DFT results

| Compound | Symmetry | Case | Method | Calculated VBM–CBM gap [eV] | expt. |
|---|---|---|---|---|---|
| SnHf2TiO8 | P3m1 | - | HSE06 | 5.41 | - |
| BCT-ZnO(100) surface | - | 5.5 Å film | HSE06@PBE | 3.27 | bulk ZnO (hexagonal): band gap = 3.3 eV (298 K, direct, approximate) |
| Fe$_{3}$Al(110) surface | Fm-3m | 6.0 Å film | LDA | 0.00 | bulk Fe3Al (Fm-3m): band gap = 0 eV (metallic, no gap) |
| Ba2ZrS4 | I4/mmm | - | HSE06@PBE | 1.63 | - |
| BaPbV2Se6 | P-6m2 | - | HSE06 | 0.00 | - |
| CdZnTe2 | R3m | (11-20) surface, 6.6 Å film | PBE0@PBE | 2.95 | - |
| Cu$_{4}$Al$_{3}$(100) surface | C2/m | 8.4 Å film | PW91 | 0.00 | bulk Cu4Al3 (monoclinic): band gap = 0 eV (metallic, no gap) |
| InTe | P6$_{3}$/mmc | sheet, 3 layers | HSE06@PBE | 1.11 | InTe (P63/mmc): band gap = 2.1 eV (film, 1 layer, scanning tunnelling spectroscopy) |
| zinc blende AlP(110) surface | - | 7.8 Å film | PBE | 1.46 | bulk AlP (F-43m): band gap = 2.5 eV (300 K) |
| CoAg(11-20) surface | P-6m2 | 8.0 Å film | WC | 0.00 | - |
| corundum-type In$_{2}$O$_{3}$ | - | - | PBEsol | 1.15 | band gap = 3.0 eV (corundum type, approximate) |
| monoclinic InGaO3 | C2/m | (001) surface, 11.9 Å film | PBE | 0.51 | bulk InGaO3 (β-Ga2O3 type, C2/m): band gap = 3.3 eV (approximate) |
| PtP2SnSe6 | C2 | sheet, 1 layer | HSE06@PBE | 1.58 | - |
| alpha-GeSe | Pnma | - | HSE06@PBE | 1.15 | band gap = 1.14 eV (orthorhombic, single crystal) |
| ordered Ta$_{0.6}$Nb$_{0.4}$Si | Immm | - | PBEsol | 0.00 | - |
| CdBrI | P3m1 | - | HSE06@PBE | 2.98 | - |